formula	symmetry	system	theory	V/N [Å^3/atom]	observed
wurtzite GaP	P6<sub>3</sub>mc, hexagonal	under uniaxial strain of -1% in the [11-20] direction	GFN1-xTB (tight binding)	22.4	unstrained GaP (F-43m): volume 20.24 Å³/atom (diffraction)
CdI2-type PtSe<sub>2</sub>	-	-	PBE+D3(BJ)	19.8	volume 20.18 Å³/atom (diffraction)